DFT results

r2SCAN meta-GGA run on InGa3O6 (space group P-1) finished: average volume per atom = 11.4 Å3/atom
r2SCAN meta-GGA run on BiBaO2Cl (space group Cmcm, no. 63), (130) slab finished: specific surface energy = 0.38 J/m²
r2SCAN meta-GGA run on Pd3As (space group P4_2/n, no. 86), (100) slab (remark: on (100), with the saddle 0.22 eV below the gas) finished: dissociative adsorption barrier of gas-phase H2 (r2SCAN) = 0 eV
r2SCAN meta-GGA run on ZnCd3O4 (space group Pmn2_1, no. 31) finished: B_0 = 139 GPa
r2SCAN meta-GGA run on magnesium sulfate (space group R-3c, no. 167) finished: average volume per atom = 12.1 Å3/atom [observed: MgSO4 (Pnma): volume 11.39 Å³/atom (300 K, diffraction)]
r2SCAN+rVV10 run on Rb2Si10O21 (space group P-1, no. 2) finished: calculated density = 2.72 g cm⁻³, signed distance to the hull of all other phases (positive above) = 52 meV/atom, cohesive energy per atom = 6.26 eV per atom
r2SCAN meta-GGA run on ZnNiSi2O6 (space group C2/c), (110) surface finished: molecular H2 adsorption energy (DFT, r2SCAN) = -0.14 eV
r2SCAN meta-GGA run on Re6Hf2Y (space group Cmcm, no. 63), (010) slab finished: specific surface energy = 2.16 J/m²
r2SCAN+rVV10 run on Li2HoYTe4 (space group P-3m1) finished: elastic shear modulus = 25 GPa, Young's modulus = 60 GPa
RPBE run on Pd4Mg (space group I4/m, no. 87), (121) slab, slab: large finished: E_ad of H using RPBE = -0.44 eV, E_ad of O using RPBE = 1.04 eV, RPBE adsorption energy of H relative to that of O = -1.47 eV
PBE0 run on pyrochlore Y2Ge2O7 (space group Fd-3m) finished: computed VBM–CBM gap = 6.02 eV
a hydrogen-like model (on r2SCAN+rVV10's band mass) run on OsAs4 (space group P2_1/c, no. 14), interstitial hydrogen atom (H_i) (remark: a hydrogen-like estimate) finished: E_C − E_D = 0.01 eV, depth of the defect's deepest level from the nearer band edge = 0.01 eV
r2SCAN+rVV10 run on Ir2CsB2 (space group I4/mmm, no. 139), (001) slab finished: specific surface energy = 0.45 J/m²
HSE06, with the vacuum from r2SCAN+rVV10 run on Rh2(SO4)3 (space group R-3), (01-12) surface finished: ionisation potential at the HSE06 level = 9.16 eV, EA (HSE06, most stable surface) = 5.50 eV
r2SCAN meta-GGA run on Ca2AuSi3 (space group P6/mmm), neutral Ca vacancy finished: net magnetic moment of the vacancy supercell relative to the pristine supercell = 0.00 μ_B
r2SCAN meta-GGA run on WNb38O40 (space group P4, no. 75) finished: formation energy from the elements = -2.18 eV per atom